Simulation summary

Task: estimate the r²SCAN result for ZrNbC2 (space group Fd-3m).
Answer: V/N 12.1 A^3/atom

Task: estimate the r2SCAN+U+rVV10 result for TcVNiO7 (space group R-3, no. 148).
Answer: V/N 12.2 A^3/atom

Q: What does r2SCAN+rVV10 give for HgZnGe2P4 (space group I-4)?
A: The V/N is 20.9 A^3/atom.

Q: What does r2SCAN+rVV10 give for SrMo3S4 (space group P-1)?
A: The V/N is 20.1 A^3/atom.

Experiment gives As2O3 (P21/c) a volume of 16.34 Å³/atom (298 K, diffraction).
Q: What does r²SCAN give for arsenic trioxide (space group R-3c, no. 167)?
A: The V/N is 18.0 A^3/atom.

Task: estimate the r²SCAN result for Zr30In5CBi18 (space group P-31m, no. 162).
Answer: V/N 22.9 A^3/atom

Q: What does r2SCAN+rVV10 give for MgGa2SiN4 (space group Pmn21)?
A: The V/N is 10.9 A^3/atom.

Q: What does r²SCAN give for Al12Pd7 (space group P3m1, no. 156)?
A: The V/N is 16.4 A^3/atom.

Q: What does r²SCAN give for Ir3CoW2 (space group P2_1/m, no. 11)?
A: The V/N is 14.1 A^3/atom.

Q: What does r²SCAN give for TaCaSiO4N (space group C2/c, no. 15)?
A: The V/N is 12.4 A^3/atom.

Q: What does HSE06 give for ZrCu2Sr2Se5 (space group C2/m, no. 12)?
A: The V/N is 23.7 A^3/atom.

Task: estimate the r²SCAN result for Be2GeSiN4 (space group Pc).
Answer: V/N 8.8 A^3/atom

As measured, NaBiO3 (R-3) has a volume of 14.31 Å³/atom (diffraction).
Task: estimate the r2SCAN+rVV10 result for sodium bismuthate (space group P-31c, no. 163).
Answer: V/N 14.3 A^3/atom

Q: What does r²SCAN give for Mo2Si (space group I4/mcm, no. 140)?
A: The V/N is 14.4 A^3/atom.

Q: What does r2SCAN+rVV10 give for NbRbSeS (space group P6_3mc, no. 186)?
A: The V/N is 22.3 A^3/atom.

Q: What does r²SCAN give for MoB2O6 (space group Pnma, no. 62)?
A: The V/N is 12.5 A^3/atom.